Task: estimate the r²SCAN result for Cu3Ti2 in #129.
Answer: formation energy -0.14 eV per atom
As measured, it has a formation enthalpy of -46.8 kJ/mol (calorimetry).

Q: What does r²SCAN give for orthorhombic perovskite ScLaO3?
A: The formation energy is -3.83 eV per atom.